Calculated properties

At the vdW-DF-C09 level, Si4 Ta1 Te4 Zr3 [I4mm] (remark: doubtful: it includes the strain energy of another functional's geometry) shows an E_f of -0.75 eV atom⁻¹.

At the r2SCAN+D3(BJ) level, F8 Mg1 O2 P1 V1 [Cm] shows an E_f of -2.88 eV atom⁻¹.

According to r²SCAN, As1 Ca1 Si1 Zn2 [I4mm] has a mass per unit volume of 4.765 g/cm^3, an avg. NN distance rNN of 2.620 Å, a lattice constant a of 4.074 Å, a length of lattice vector c of 11.50 Å and an average distance from the Zn site to its 4 nearest neighbors of 2.567 Å.

According to HSE, B1 Ga2 In2 N5 [I-4m2] has an electron effective mass of 0.18 m0.

According to PBEsol+DMFT, Ag1 La1 Ni1 Zn1 [R3m] (in the unit cell of LaRhNiZn) has a largest screened d-shell local moment in the paramagnetic phase of 0.056 μB, a largest equal-time local magnetic moment of any d shell of 0.954 μB and a quasi-particle mass in units of the bare band mass of 1.121.

At the HSE level, InGa3N2As2 [R3m] shows an average DOS within approximately ±0.2 eV of the Fermi level of 0.111 states/eV per atom.

At the PET-MAD-S 1.6 (machine-learned potential) level, Au1 K1 Se2 [P4/mbm] (-3% (100) biaxial strain, out-of-plane dimension fixed) (remark: without LO-TO splitting) shows a highest-frequency Γ mode without LO–TO splitting of 231 cm⁻¹. Experiment gives unstrained Au1 K1 Se2 (P4/mbm) a highest zone-centre phonon of 231 cm⁻¹ (far-infrared absorption).

At the r²SCAN level, Cl4 Rb1 S1 Ta1 [C2] ((010) plane strained biaxially by -2%) shows a strain energy of 1.766 meV/atom and an average in-plane normal stress (+ tensile, − compressive) of -0.522 GPa.

At the WC level, Ba1 Se3 Y2 [P-3m1] (in the unit cell of BaLa2Se3) shows an average DOS within approximately ±0.2 eV of the Fermi level of 0.484 states/eV per atom.

According to HSE, MnNiAl [P4/nmm] has an elastic tensor component C33 of 264.1 GPa, an elastic tensor component C44 of 135.5 GPa, a Poisson's ratio (Hill) of 0.280, a polycrystalline longitudinal sound velocity of 6.851 km s⁻¹, an isotropic aggregate VS of 3.785 km s⁻¹ and an elastic Debye temperature θD of 559.2 K.

According to PET-OMAD-S (machine-learned potential), Ag3 Cu1 [Pm-3m] has a bulk modulus B0 of 124 GPa.

According to r2SCAN+SOC, Ga4 Sr1 Zn1 [P6/mmm] has an average DOS within approximately ±0.2 eV of the Fermi level of 0.401 states/eV per atom.

According to HSE, YCuIn [P-62m] has an E_f of -0.52 eV atom⁻¹.

According to r²SCAN, Au1 Cu1 Te2 [P3m1] has an average DOS within approximately ±0.2 eV of the Fermi level of 0.671 states/eV per atom, a Fermi velocity averaged over the Fermi surface of 5.577 10⁵ m/s, a direction-averaged Drude plasma frequency of 4.687 eV, an in-plane Drude plasma frequency of 4.903 eV, a c-axis unscreened plasma energy of 4.223 eV and a ρ0λ averaged over transport directions of 13.38 10⁻¹⁶ Ω m².

At the r²SCAN level, In2Al5As5Bi2 [R3m] shows a theoretical energy band gap of 0.16 eV.

According to GGA-PBEsol, S4 Se1 Sn5 [R-3m] (in the unit cell of Pb5S4Se) (remark: without LO-TO splitting) has a highest-frequency Γ mode without LO–TO splitting of 204 cm⁻¹.